Calculated properties

rhombohedral Y3Sc2Al2N7 (R3m), S-on-N substitution (S_N) (site 2 of 7), 1 in every 21 substituted by PBEsol (remark: doubtful: it includes the strain energy of another functional's geometry) → substitution energy 0.48 eV
Sc5Al3N8 (Cmm2) by PET-MAD-S 1.6+D3(BJ) (machine-learned potential) → volume 10.1 Å³ per atom
CdZnSe2 (P3m1), (11-20) surface, 6.2 Å film by PBE → computed band gap 1.98 eV [measured: bulk CdZnSe2 (alloy, F-43m): band gap 2.1 eV (experimental value quoted from Adachi's 2009 compilation)]
monoclinic Bi2Sb2Se3Te3 (0 1 0) surface (Cm), 8.4 Å thick layer by PBEsol → computed smallest direct gap 0.909 eV